CuO (R3m); PBEsol; 589 nm reflectivity 41.09 %; RI at 589 nm 1.149; extinction coefficient κ (λ = 589 nm) 1.784; RI at 193 nm 1.684; extinction coefficient κ (λ = 193 nm) 0.608; vs expt.: CuO (tenorite, C2/c): refractive index = 2.63 (at 589 nm, single value given for biaxial crystal)
NbSnS2Se2 (P-3m1), -0.5% biaxial strain in the (0001) plane; HSE06+D3(BJ); density of states within about 0.2 eV of the Fermi energy 0.271 states/eV per atom
barium selenide (BaSe) (P6$_3$/mmc); SevenNet-0 (machine-learned potential); average volume per atom 38 Å^3/atom; vs expt.: BaSe (Fm-3m): volume = 35.94 Å³/atom (diffraction)
Sn3Sc2Se6 (P-31m); SOGGA (remark: doubtful: the gap is so narrow that the bands may be inverted); hole eff. mass (directional harmonic avg.) 2.127 m₀
orthorhombic silicon diselenide, +1.5% biaxial strain in the (001) plane; rev-vdW-DF2; lowest optical phonon frequency at Γ (imaginary shown as negative) 48.43 cm^-1
TiCu2 (Cmcm), +0.75% uniaxial strain along [001]; SevenNet-0 (machine-learned potential); E$_{strain}$ 0.189 meV atom⁻¹; applied uniaxial stress (σ > 0 for tension) 0.598 GPa
lithium tin selenide (Li$_2$Sn$_2$Se$_3$) (C2/m); PET-MAD-S 1.6 (machine-learned potential); Hill shear modulus 17.48 GPa; aggregate Young's modulus Y (VRH) 41.99 GPa; Poisson's ratio (Voigt–Reuss–Hill average) 0.201; v$_L$ (polycrystal) 3.160 km/s; transverse sound velocity v$_t$ of the polycrystalline aggregate 1.933 km/s; Debye temperature (elastic) 218.0 K
intermetallic RhNi$_2$Cu$_2$Al$_5$ (P4mm), +1% biaxial strain in the (001) plane; r2SCAN+SOC (remark: doubtful); E$_{strain}$ 1.347 meV atom⁻¹
AsInS$_2$ (R3m); PET-OMAD-S (machine-learned potential) (remark: doubtful: it relaxed to a cell whose proportions differ from the given one's by over 8%; without LO-TO splitting); highest Γ-point phonon frequency 266 cm^-1
nickel monosilicide (NiSi) (Pmmn), +3.6% shear strain between [100] and [001]; PET-OMat-S (machine-learned potential); E$_{strain}$ 6.042 meV atom⁻¹; shear stress τ 4.491 GPa
C$_{46}$H$_{54}$Si$_2$ (P-1), at 2 GPa; rVV10 (remark: without LO-TO splitting); highest Γ-point phonon frequency 3162 cm^-1
BiAs7S12 (Pm), +1.6% biaxial strain in the (010) plane, other dimensions held; HSE06+D3(BJ); computed energy band gap 1.6 eV